Compound	Space group	Case	Functional	Result	observed
B20 cobalt monosilicide	-	-	PBEsol0	computed Eg^dir 0.394 eV	-
trigonal TlHgRhI6	P312, no. 149	-	revPBE0	computed Eg^dir 2.690 eV; Voigt–Reuss–Hill shear modulus 3.46 GPa; Hill-averaged Young's modulus 9.45 GPa; elastic tensor component C11 25.17 GPa; elastic tensor component C12 16.87 GPa; elastic tensor component C13 6.32 GPa	-
orthorhombic Al3P2As	Imm2, no. 44	-	WC	computed Eg^dir 1.464 eV	-
rhombohedral dibismuth tritelluride	R-3m, no. 166	-3.6% uniaxial strain along [1-100]	HISS	computed Eg^dir 0.967 eV	unstrained Bi2Te3 (R-3m): smallest direct gap 0.18 eV
chalcopyrite CGSe	-	+1.6% uniaxial strain along [100]	DD-RSH-CAM	computed Eg^dir 1.753 eV	unstrained CuGaSe2 (chalcopyrite, I-42d): band gap 1.73 eV (low temperature)
cubic Zn6SnO8	Fm-3m, no. 225	-	hybrid DFT (HSE06)	computed Eg^dir 2.909 eV	-
monoclinic hafnium(IV) oxide	P21/c, no. 14	at 4 GPa	hybrid DFT (HSE06)	computed Eg^dir 5.812 eV	HfO2 (monoclinic, P21/c) at ambient pressure: smallest direct gap 5.61 eV (powder, 300 K, diffuse reflectance)
B4 magnesium selenide	-	-1.5% biaxial strain in the (10-10) plane	MN12-SX	computed Eg^dir 3.721 eV	unstrained MgSe (zinc blende, F-43m): band gap 4.05 eV (300 K)